First-principles data

1. WCuAl4 (space group I4/mmm): PET-MAD-S 1.6 (machine-learned potential) formation energy -0.1 eV/atom
2. Hf3MoN (space group Pm-3m): r²SCAN formation energy -0.7 eV/atom
3. PtPd3 (space group Cmmm): DFT-LDA density of states within about 0.2 eV of the Fermi level 1.937 states/eV per atom, mean Fermi velocity 2.820 10⁵ m/s
4. Au2ZnGeTe4 (space group I-4): PBEsol+D3(BJ) (remark: doubtful: it includes the strain energy of another functional's geometry) formation energy 0.0 eV/atom
5. WGaAl2 (space group I4/mmm): r²SCAN volume 15 Å³/atom
6. CdHgS2 (space group R3m), 1.5 GPa: HISS volume 25 Å³/atom
7. HfSnSe2Te2 (space group P3m1): optB88-vdW density of states within about 0.2 eV of the Fermi level 0.226 states/eV per atom
8. ZnNi2Ga (space group P4/mmm): WC density of states within about 0.2 eV of the Fermi level 0.546 states/eV per atom, mean Fermi velocity 4.686 10⁵ m/s
9. Ga3AlAs2N2 (space group P3m1): DFT-LDA calculated band gap 0.0 eV
10. Hf3Zr2S6Se4 (space group P3m1), 0.5 GPa: r²SCAN+rVV10 calculated band gap 0.5 eV
11. MoRu2Co (space group P4/mmm): r²SCAN phonon-limited resistivity at 300 K 13 μΩ cm
12. Mg2CdZnSe4 (space group P-4m2): r²SCAN volume 26 Å³/atom
13. hexagonal-diamond Ge, +1% uniaxial deformation along [1-100]: MACE-MPA-0 (machine-learned potential) (remark: without LO-TO splitting) highest zone-center phonon frequency 274 cm-1; vs observed: unstrained Ge (4-layer polytype, P63/mmc): highest zone-centre phonon 299 cm⁻¹ (powder, Raman)
14. SrLaAg2Ga2 (space group P-3m1), +2.4% uniaxial deformation along [11-20]: r²SCAN+D3(BJ)-ATM density of states within about 0.2 eV of the Fermi level 0.804 states/eV per atom, uniaxial stress, positive in tension 1.094 GPa
15. BeAg2GeTe4 (space group I-42m): PET-OMAD-S (machine-learned potential) formation energy -0.1 eV/atom
16. Ir3Zn (space group Cmmm): vdW-DF-cx density of states within about 0.2 eV of the Fermi level 0.839 states/eV per atom, mean Fermi velocity 4.684 10⁵ m/s
17. MoTlOCl4 (space group C2), (100) biaxial strain, ε = +1.5%: M05-2X largest spin moment on one atom 0.912 μB
18. ScAs3S6 (space group R3m): HSE06+D3(BJ) mean electron effective mass 0.25 m_e
19. TiTa4NbC6 (space group P3m1): rMS-RPBEl volume 11 Å³/atom
20. FrLi3S2 (space group P-3m1): PET-MAD-S 1.6 (machine-learned potential) bulk modulus 7 GPa
21. RbIrS2 (space group R-3m): r²SCAN (remark: without LO-TO splitting) highest zone-center phonon frequency 346 cm-1
22. chalcopyrite AgTlSe2: MS-PBEl volume 30 Å³/atom; vs observed: AgTlSe2 (P-31m): volume 28.01 Å³/atom (diffraction)
23. NaCaCO3F (space group P-6m2): HSE formation energy -2.5 eV/atom
24. Hf5Cd (space group P4/mmm), +1% uniaxial deformation along [100]: AM05 density of states within about 0.2 eV of the Fermi level 1.161 states/eV per atom, energy relative to the unstrained cell 0.708 meV/atom, uniaxial stress, positive in tension 1.069 GPa